Computed values

Experiment gives InP (P63mc) a band gap of 1.42 eV (nanostructure, 300 K, photoluminescence). At the LDA level, wurtzite InP in P63mc shows a calculated widest gap near the Fermi level of 0.476 eV and a calculated gap between filled and empty levels of 0.476 eV.
At the PET-OMAD-S (machine-learned potential) level, a neutral Hf-on-Nb antisite in Hf2Ti2NbN5 in R3m (40-atom cell, from the pure elements) shows a formation energy of -1.57 eV.